Simulation summary

At the QSGW level, cubic BaB6 in Pm-3m (using the HSE06-relaxed structure) shows a computed bandgap of 0.8 eV.

At the HSEsol level, rutile-type RuO2 shows a computed bandgap of 0.3 eV. When RuO2 (P42/mnm) is measured, the band gap is 0 eV (rutile, metallic, no gap).

According to B3LYP, monoclinic CuCdSe2O6 in P2_1/c has a computed bandgap of 3.9 eV.

According to MS2, dolomite CaMgC2O6 in R-3 has a computed bandgap of 5.7 eV.

At the PBE0 level, monoclinic V2Ba2Te2O11 in P2_1/m shows a computed bandgap of 5.4 eV.

According to G0W0 from PBE, tetragonal Pb2RbBr5 in I4/mcm (using the r2SCAN-rVV10 relaxed structure) has a computed bandgap of 4.5 eV. As measured, Pb2RbBr5 (I4/mcm) has an optical gap of 3.42 eV (polarized optical absorption edge).

At the HISS level, triclinic MnCu6La4S10 in P-1 (at the r2SCAN geometry) shows a computed bandgap of 2.9 eV.

At the PBE0 level, trigonal Ag2RbSbS4 in P3_221 shows a computed bandgap of 2.5 eV.